crystal & space group & functional & result & experimental value \\
\hline
YCo$_3$Ga$_2$ & P6/mmm, hexagonal & r2SCAN & maximum local spin magnetic moment μ$_{spin}$ within a sphere 1.87 μ_B & - \\
Ca$_4$Fe$_3$CrO$_{10}$ & P2$_1$/c, monoclinic & r2SCAN+U & maximum local spin magnetic moment μ$_{spin}$ within a sphere 3.92 μ_B; mean spin splitting ⟨ΔE$_s$⟩ of the filled bands (topmost 1 eV) 0.008 eV; splitting between spin-up and spin-down bands averaged over the bottom 1 eV of empty states 0.008 eV; energy of the most stable non-altermagnetic spin configuration with respect to the most stable altermagnetic one 8.5 meV per magnetic atom & - \\
LaCo$_2$AsN & Cmcm, orthorhombic & r2SCAN & maximum local spin magnetic moment μ$_{spin}$ within a sphere 1.43 μ_B; mean spin splitting ⟨ΔE$_s$⟩ of the filled bands (topmost 1 eV) 0.046 eV; splitting between spin-up and spin-down bands averaged over the bottom 1 eV of empty states 0.058 eV & - \\
KCrF$_3$ & P4/mmm, tetragonal & r2SCAN+U & maximum local spin magnetic moment μ$_{spin}$ within a sphere 3.12 μ_B & KCrF3 (monoclinic perovskite (I112/m), C2/m): ordered moment 3.34 μB (for Cr, 10 K, neutron powder diffraction) \\
Zn$_2$MnSbO$_6$ & P1, triclinic & r2SCAN+U & maximum local spin magnetic moment μ$_{spin}$ within a sphere 3.35 μ_B & - \\
K2Sc2NpS6 & C2/m & r2SCAN+rVV10 & maximum local spin magnetic moment μ$_{spin}$ within a sphere 2.91 μ_B & - \\
Sr3Ti2MoO9 & C2/m & r2SCAN+U & maximum local spin magnetic moment μ$_{spin}$ within a sphere 1.00 μ_B & - \\
CoFeP$_2$O$_7$ & P1, triclinic & r2SCAN+U & maximum local spin magnetic moment μ$_{spin}$ within a sphere 3.45 μ_B & - \\
MnGe$_3$Cl$_8$ & P1, triclinic & r2SCAN+U+rVV10 & maximum local spin magnetic moment μ$_{spin}$ within a sphere 4.46 μ_B & - \\
In$_7$IrVO$_8$ & F$\bar{4}$3m, cubic & r2SCAN & maximum local spin magnetic moment μ$_{spin}$ within a sphere 0.73 μ_B & - \\
Sr$_2$CoN$_2$ & C2/m, monoclinic & r2SCAN & maximum local spin magnetic moment μ$_{spin}$ within a sphere 1.68 μ_B & - \\
LaY$_2$Mg & P4mm, tetragonal & r2SCAN & maximum local spin magnetic moment μ$_{spin}$ within a sphere 0.18 μ_B & - \\
Tl$_3$Ca$_2$NpSe$_6$ & C2/m, monoclinic & r2SCAN+rVV10 & maximum local spin magnetic moment μ$_{spin}$ within a sphere 2.67 μ_B & - \\
CaV$_2$Ga$_4$ & I4/mmm, tetragonal & r2SCAN & maximum local spin magnetic moment μ$_{spin}$ within a sphere 2.00 μ_B & - \\
TiV$_2$Au & Ama2, orthorhombic & r2SCAN & maximum local spin magnetic moment μ$_{spin}$ within a sphere 1.42 μ_B; mean spin splitting ⟨ΔE$_s$⟩ of the filled bands (topmost 1 eV) 0.090 eV; splitting between spin-up and spin-down bands averaged over the bottom 1 eV of empty states 0.13 eV; largest transport spin polarization 30 %; energy of the most stable non-altermagnetic spin configuration with respect to the most stable altermagnetic one 3.3 meV per magnetic atom & - \\
Cs$_3$LiNp$_3$S$_8$ & R$\bar{3}$m, rhombohedral & r2SCAN+rVV10 & maximum local spin magnetic moment μ$_{spin}$ within a sphere 2.93 μ_B & - \\
ZnNiPuO$_6$ & C2/c, monoclinic & r2SCAN+U & maximum local spin magnetic moment μ$_{spin}$ within a sphere 1.20 μ_B & - \\
Ba2NpO5 & C2/c & r2SCAN+U & maximum local spin magnetic moment μ$_{spin}$ within a sphere 1.01 μ_B; mean spin splitting ⟨ΔE$_s$⟩ of the filled bands (topmost 1 eV) 0.024 eV; splitting between spin-up and spin-down bands averaged over the bottom 1 eV of empty states 0.015 eV; energy of the most stable non-altermagnetic spin configuration with respect to the most stable altermagnetic one -0.1 meV per magnetic atom & - \\
Cu$_2$(SeO$_3$)$_2$·H$_2$O & P2$_1$/c, monoclinic & r2SCAN+U & maximum local spin magnetic moment μ$_{spin}$ within a sphere 0.74 μ_B; energy of the most stable non-altermagnetic spin configuration with respect to the most stable altermagnetic one -0.8 meV per magnetic atom & - \\
TaVRhPt & Pmmm, orthorhombic & r2SCAN & maximum local spin magnetic moment μ$_{spin}$ within a sphere 1.40 μ_B & - \\
Ag$_2$MnSnSe$_4$ & Pmn2$_1$, orthorhombic & r2SCAN+rVV10 & maximum local spin magnetic moment μ$_{spin}$ within a sphere 4.25 μ_B; energy of the most stable non-altermagnetic spin configuration with respect to the most stable altermagnetic one -5.4 meV per magnetic atom & - \\
Ce$_2$NiGa$_{10}$ & I4/mmm, tetragonal & r2SCAN & maximum local spin magnetic moment μ$_{spin}$ within a sphere 1.01 μ_B & - \\
Gd$_2$SBr$_2$ & R$\bar{3}$m, rhombohedral & r2SCAN+rVV10 & maximum local spin magnetic moment μ$_{spin}$ within a sphere 7.04 μ_B & - \\
NbNi$_{14}$In & P4/mmm, tetragonal & r2SCAN & maximum local spin magnetic moment μ$_{spin}$ within a sphere 0.97 μ_B & - \\